tetragonal AuCsBr3 perovskite (I4/mmm); r²SCAN+rVV10, corrected for spin-orbit coupling; formation enthalpy: -1.02 eV per atom
zinc-blende InSb (F-43m); PBE0; calculated min. direct gap: 0.85 eV [experiment: band gap = 0.16 eV]
layered perovskite RuSr2O4 (I4/mmm); DFT (r2SCAN); polycrystalline shear modulus G: 78.1 GPa; orientation-averaged Young's modulus: 199 GPa; isotropic Poisson ratio ν: 0.274; C11: 314 GPa; C12: 63.0 GPa; C13: 79.4 GPa [experiment: shear modulus = 66.79 GPa (single crystal, 295 K), C11 = 235 GPa (single crystal, 4 K, pulse-echo ultrasound), C12 = 128 GPa (single crystal, 4 K, pulse-echo ultrasound), C13 = 85 GPa (tetragonal layered perovskite, single crystal, 4 K, resonant ultrasound spectroscopy)]
green phase CuY2BaO5; revPBE+D3; Cu spin moment: 0.55 μ_B [experiment: ordered moment = 0.55 μB (orthorhombic Pnma, for Cu, neutron diffraction)]
VCl3 (R-3); PET-OMATPES (a learned potential that was trained on r²SCAN), at its own relaxed structure and not DFT's (remark: in space group P-1); mean atomic volume: 24.7 A^3/atom [experiment: volume = 22.62 Å³/atom (diffraction)]
CoP2 (P21/c), structure relaxed at the r²SCAN level; HISS; calculated energy gap: 0.79 eV [experiment: band gap = 0.34 eV (powder, temperature dependence of resistivity)]
BaSrTi2O6 (Fm-3m); PBE+D3; formation enthalpy: -3.20 eV per atom
wolframite-type WZnO4; SCAN; longitudinal sound velocity: 5.45 km s⁻¹; transverse sound speed cT: 2.60 km s⁻¹; Debye temperature θD: 389 K
1T-PdTe2; DFT-PBEsol; unit-cell parameter a: 4.043 Å; cell parameter along the c axis: 5.058 Å [experiment: a = 4.03, c = 5.12 Å]
Ba6Al4B14O33 (P-1); vdW-DF3-opt2; formation enthalpy: -2.91 eV per atom
L12 Rh3Ti; DFT-PBEsol; longitudinal sound velocity: 6.47 km s⁻¹; transverse sound speed cT: 3.65 km s⁻¹; Debye temperature θD: 500 K [experiment: Debye temperature = 526 K (calorimetric)]
K2ReH9 (P-62m); hybrid DFT (HSE06); mean atomic volume: 12.2 A^3/atom [experiment: volume = 12.23 Å³/atom (diffraction)]
Au (Fm-3m); vdW-DF3-opt2; polycrystalline shear modulus G: 20.5 GPa; orientation-averaged Young's modulus: 59.0 GPa; isotropic Poisson ratio ν: 0.437; C11: 171 GPa; C12: 148 GPa; C13: 148 GPa [experiment: shear modulus = 27 GPa (approximate value), Young's modulus = 77 GPa (298 K, commercially pure), Poisson's ratio = 0.42 (fcc), C11 = 186 GPa (fcc), C12 = 169.7 GPa (single crystal, 0 K)]
rock-salt CaO, structure relaxed at the r²SCAN level; r²SCANh; calculated energy gap: 5.08 eV [experiment: band gap = 7.0 eV]
orthorhombic CaCl2 (Pnnm); vdW-DF2; formation enthalpy: -2.77 eV per atom [experiment: formation enthalpy = -794 kJ/mol (orthorhombic)]
Cr2GaC (P63/mmc); vdW-DF-cx (remark: in its own antiferromagnetic order); total magnetic moment per atom: 0.00 μB per atom